{"compound": "Mg5Pt3", "space_group": "I4/mcm, tetragonal", "system": "(101)-oriented surface, 4.7 Å thick", "method": "r2SCAN", "vacuum work function [eV]": 3.72}
{"compound": "Pd3Al", "space_group": "P4/mbm, tetragonal", "system": "neutral vacancy on the Al sublattice (V_Al), in the palladium-rich limit, using a cell of 32 atoms", "method": "r2SCAN", "formation energy [eV]": 1.14}
{"compound": "IrCo2Ga", "space_group": "F-43m", "system": "(110) surface, 8.2 Å film", "method": "PBEsol", "vacuum work function [eV]": 4.96}
{"compound": "Ti4GeN2", "space_group": "Cmcm", "system": "In substituting for Ge, 1 in 6", "method": "PBEsol", "substitution energy [eV]": 1.81}
{"compound": "YRh6Si4", "space_group": "P-6m2, hexagonal", "system": "Rh-site Fe (Fe_Rh) (4-fold site), site fraction 1/18", "method": "OFR2", "remark": "doubtful: it includes the strain energy of another functional's geometry", "substitution energy [eV]": 1.42}
{"compound": "Sb4Te3", "space_group": "C2/m, monoclinic", "system": "Sb-site Mo (Mo_Sb) (site 4 of 4), site fraction 1/24", "method": "sX-LDA", "theoretical HOMO-LUMO energy gap ΔEHL [eV]": 0.023, "net spin magnetic moment per cell [μ_B]": 2.987, "maximum local spin moment [μ_B]": 2.773}
{"compound": "CuFe2S3", "space_group": "Pnma, orthorhombic", "system": "neutral vacancy on the Cu sublattice (V_Cu), supercell size: 24 atoms", "method": "PBEsol+DMFT", "largest paramagnetic-state d-shell local moment at long times [μ_B]": 0.558, "largest instantaneous d-shell moment m_inst [μ_B]": 1.898}
{"compound": "Ag2Al2Se3Te", "space_group": "C2, monoclinic", "system": "Te-site Sb (Sb_Te), site fraction 1/4", "method": "HSE06", "theoretical largest eigenvalue gap in the neighborhood of the Fermi level [eV]": 0.923, "theoretical HOMO-LUMO energy gap ΔEHL [eV]": 0.902, "net spin magnetic moment per cell [μ_B]": 1, "maximum local spin moment [μ_B]": 0.420}
{"compound": "Zr2Mo3WO16", "space_group": "P1, triclinic", "method": "r2SCAN", "electron band mass [m₀]": 1.82}
{"compound": "W3Si5C8", "space_group": "Pm", "system": "neutral W vacancy (site 1 of 3), 64-atom cell, from the pure elements", "method": "r2SCAN", "formation energy [eV]": 1.56}
{"compound": "NaP (sodium monophosphide)", "system": "film with its surfaces parallel to the (001) planes, thickness ~10 Å, Li replacing the outermost Na atoms", "method": "LDA", "ionization potential [eV]": 3.82}
{"compound": "LaAu2AgAl2", "space_group": "P-3m1, trigonal", "system": "(10-10)-oriented surface, 11.5 Å thick", "method": "LDA", "remark": "doubtful: it includes the strain energy of another functional's geometry", "specific surface energy [J/m^2]": 1.51}
{"compound": "Ru2NiAl3", "space_group": "P4/mmm, tetragonal", "system": "(101)-oriented surface, 8.4 Å thick", "method": "SG4", "DOS within ~0.2 eV of EF [states/eV per atom]": 0.649}
{"compound": "Nb2Te", "space_group": "P4/nmm, tetragonal", "system": "two-dimensional (2D) nanosheet, 2-layer", "method": "rVV10", "vacuum work function [eV]": 3.95}
{"compound": "ordered K0.8Na0.2At", "space_group": "R-3m, rhombohedral", "system": "(11-20)-oriented surface, 5.0 Å thick", "method": "HSEsol", "theoretical E_gap [eV]": 3.95}
{"compound": "Pt3Sn", "space_group": "P63/mmc", "system": "(0001) surface, 4.6 Å film", "method": "vdW-DF2", "remark": "doubtful: it includes the strain energy of another functional's geometry", "specific surface energy [J/m^2]": 0.52}
{"compound": "PtAgO2", "space_group": "C2/m, monoclinic", "system": "(110)-oriented surface, 8.8 Å thick", "method": "r2SCAN+rVV10", "vacuum work function [eV]": 5.72}
{"compound": "CaY3Ni8", "space_group": "Cm", "system": "Co substituting for Ni (site 3 of 4), 1 in 24", "method": "HSE06", "DOS within ~0.4 eV of EF [states/eV per atom]": 0.415, "spin polarisation of the electronic states near the Fermi level [%]": -12.65, "net spin magnetic moment per cell [μ_B]": 6.101, "maximum local spin moment [μ_B]": 1.923}
{"compound": "Na2LiCoH6", "space_group": "Fm-3m, cubic", "method": "SevenNet-l3i5 (machine-learned potential)", "bulk modulus K [GPa]": 60}
{"compound": "MnFe2Ni3", "space_group": "C2/m, monoclinic", "system": "(100)-oriented surface, 11.1 Å thick", "method": "LDA", "vacuum work function [eV]": 4.17}
{"compound": "Hf3RhCoCuAl3", "space_group": "P-6, hexagonal", "system": "neutral Co-on-Al antisite (Co_Al), supercell size: 27 atoms", "method": "PBEsol", "DOS within ~0.4 eV of EF [states/eV per atom]": 0.561, "spin polarisation of the electronic states near the Fermi level [%]": -3.69, "net spin magnetic moment per cell [μ_B]": 0.404, "maximum local spin moment [μ_B]": 0.471}
{"compound": "CaZnIn", "space_group": "P31m, trigonal", "system": "Zn-site Ag (Ag_Zn), site fraction 1/9", "method": "PET-OMat-S (machine-learned potential)", "substitution energy [eV]": -0.12}
{"compound": "Rb2CdGe", "space_group": "Cmcm, orthorhombic", "system": "Ge-site Bi (Bi_Ge), site fraction 1/8", "method": "r2SCAN", "a-axis length [Å]": 11.07, "unit-cell parameter b [Å]": 8.545, "cell parameter along the c axis [Å]": 6.416, "mean dopant–neighbour distance over the 2 closest atoms [Å]": 2.880, "relative change in volume per atom [%]": 1.526}
{"compound": "Pb2As3O6Br", "space_group": "P21/m, monoclinic", "method": "r2SCAN+rVV10", "theoretical largest eigenvalue gap in the neighborhood of the Fermi level [eV]": 3.601, "theoretical HOMO-LUMO energy gap ΔEHL [eV]": 3.601}
{"compound": "MgZn2N2", "space_group": "P-3m1, trigonal", "system": "(10-11)-oriented surface, 5.1 Å thick", "method": "optPBE-vdW", "remark": "doubtful: it includes the strain energy of another functional's geometry", "specific surface energy [J/m^2]": 0.93}
{"compound": "Sc2GaAlN4", "space_group": "P2/m", "system": "Sn substituting for Al, 1 in 4", "method": "LDA", "remark": "doubtful: it includes the strain energy of another functional's geometry", "substitution energy [eV]": 4.08}
{"compound": "HfAuAg", "space_group": "P4/mmm", "system": "(110) surface, 9.9 Å film", "method": "vdW-DF", "remark": "doubtful: it includes the strain energy of another functional's geometry", "specific surface energy [J/m^2]": 1.21}
{"compound": "MgPb3Sn2S6", "space_group": "P3m1, trigonal", "system": "Pb-site Ag (Ag_Pb) (site 1 of 3), site fraction 1/9", "method": "r2SCAN", "substitution energy [eV]": 1.17}
{"compound": "Ga3Fe5N", "space_group": "I4mm, tetragonal", "method": "SevenNet-0 (machine-learned potential)", "average volume per atom [Å^3/atom]": 11.6}
{"compound": "BaInP", "space_group": "Pnma, orthorhombic", "method": "HSE06", "DOS within ~0.4 eV of EF [states/eV per atom]": 0.131}
{"compound": "A15 iron", "system": "(001)-oriented surface, 11.6 Å thick", "method": "HSE06", "vacuum work function [eV]": 3.70, "lab value": "Fe (Im-3m): work function = 4.67 eV ((001) face)"}
{"compound": "MgLaPd2Ge2", "system": "(10-10) film, about 8 Å thick (on the ordered crystal's own axes), with Ag for the outermost Pd", "method": "r2SCAN", "vacuum work function [eV]": 4.36}